Simulation summary

| formula | space group | system | functional | remark | result | lab value |
|---|---|---|---|---|---|---|
| ordered Cd₀.₂₅Zn₀.₇₅S₀.₇₅Te₀.₂₅ | P3m1 | - | DFT-LDA | doubtful: it includes the strain energy of another functional's geometry | formation enthalpy -0.6 eV/atom | - |
| Sr₃Ra₃S₂O₄ | P1̄ | - | DFT (PBEsol) | - | computed E_g 2.0 eV | - |
| Al₂CaS₄ | I422 | - | PET-OMAD-S (machine-learned potential) | - | bulk modulus 42 GPa | - |
| TaLuSe₄ | P2/c | - | BEEF-vdW | - | formation enthalpy -1.0 eV/atom | - |
| AuAgS₂ | C2/m | uniaxial strain ε = +2% along [100] | r2SCAN+D3(BJ) | - | lattice parameter a 7.671 angstrom; unit-cell edge length b 3.516 angstrom; unit-cell parameter c 6.525 angstrom; theoretical density 7.580 g cm⁻³; mean nearest-neighbour distance 2.390 angstrom; distance from silver to the closest atom in its first coordination shell 2.439 angstrom | - |
| AlGa₄InP₆ | P3m1 | - | DFT (PBEsol) | doubtful | average high-frequency dielectric constant 10.17; Tr(κ_L)/3 at room temperature 37.03 W/mK; κ_ph(300 K) perpendicular to the c axis 44.08 W/mK; lattice thermal conductivity κ_L along c at room temperature 22.94 W/mK; mean phonon thermal conductivity κ_ph at room temperature, excluding phonon-isotope scattering 38.20 W/mK; static refractive index n(0) averaged over directions 3.189 | - |
| Al₂CuNiRu₂Ti₂ | P4̄m2 | - | SevenNet-l3i5 (machine-learned potential) | without LO-TO splitting | highest optical phonon frequency at Γ 307 cm⁻¹ | - |
| SiSnGe2O8 | Imm2 | - | r2SCAN meta-GGA | - | hole effective mass (harmonic mean over directions) 1.345 m0 | - |
| HgRh₂Nb | I4/mmm | - | BEEF-vdW | - | mean density of states in a window of roughly ±0.2 eV centred on E_F 0.473 states/eV per atom; mean carrier speed at the Fermi energy 5.066 10⁵ m/s | - |
| LaCsS₂O₈ | P3̄m1 | - | PBE0 | - | computed min. direct gap 7.573 eV | - |
| AuNi₄Sc | F4̄3m | uniaxial strain ε = +3.6% along [111] | rev-vdW-DF2 | - | mean density of states in a window of roughly ±0.2 eV centred on E_F 1.083 states/eV per atom; strain energy E_s 11.49 meV per atom; axial stress under uniaxial loading (tensile positive) 7.558 GPa | - |
| Zn₆Au₂CuNb₃ | Cmmm | uniaxial strain ε = -2.4% along [010] | HISS+SOC | - | computed E_g 0.0 eV | - |
| Co3RuPd4Si4 | I-42m | - | r2SCAN meta-GGA | - | theoretical density 8.598 g cm⁻³; mean nearest-neighbour distance 2.341 angstrom; lattice parameter a 5.046 angstrom; unit-cell parameter c 12.38 angstrom; mean Co–neighbor distance (8 nearest neighbors) 2.425 angstrom; mean Ru–neighbor distance (8 nearest neighbors) 2.447 angstrom | - |
| Zr2InC | R3m | on the lattice of Nb2InC | r2SCAN meta-GGA | - | mean nearest-neighbour distance 2.410 angstrom; average distance from the Zr site to its 3 nearest neighbors 2.214 angstrom | - |
| VRb₃Se₄ | I4̄3m | - | r2SCAN+SOC | - | hole effective mass (harmonic mean over directions) 1.177 m0 | - |
| CuAu-type InCuS₂ | - | - | WC | - | bulk modulus 74 GPa | InCuS2 (I-42d): bulk modulus = 75 GPa |
| InKCs₂Br₄ | P2/m | at 4.5 GPa | rSCAN | - | computed min. direct gap 3.164 eV | - |
| ordered In₀.₂₅Ga₀.₅Al₀.₂₅As | Amm2 | - | PET-MAD-S 1.6 (machine-learned potential) | - | V/N 24 Å³/atom | - |
| ordered KLiS₀.₅Se₀.₅ | P4mm | - | HSE06 hybrid DFT | - | computed min. direct gap 3.965 eV | - |
| AlB2-type HfB₂ | P6/mmm | - | r2SCAN meta-GGA | - | theoretical density 11.21 g cm⁻³; mean nearest-neighbour distance 2.044 angstrom; lattice parameter a 3.136 angstrom; unit-cell parameter c 3.481 angstrom; mean Hf–neighbor distance (12 nearest neighbors) 2.511 angstrom | density = 11.2 g/cm³ (ceramic, bulk density), a = 3.133, c = 3.463 Å (polycrystal, 91.4% dense, X-ray diffraction) |
| C2CdN2S2 | P21/c | - | HSE06+D3(BJ) | - | V/N 18 Å³/atom | - |
| NiPdGe | P4/nmm | biaxial ε_∥ = -0.75%, (110) plane | DFT (PBEsol) | - | mean density of states in a window of roughly ±0.2 eV centred on E_F 0.164 states/eV per atom; strain energy E_s 1.604 meV per atom; half-trace of the in-plane stress tensor (compression negative) -2.631 GPa | - |
| AlLiMg₂Se₄ | Cm | - | mTASK | doubtful | hole effective mass (harmonic mean over directions) 1.292 m0 | - |
| CdAs₂ | I4₁22 | uniaxial strain ε = -0.8% along [001] | HSE06 hybrid DFT | - | lowest optical phonon frequency at Γ (imaginary shown as negative) 52.67 cm⁻¹ | - |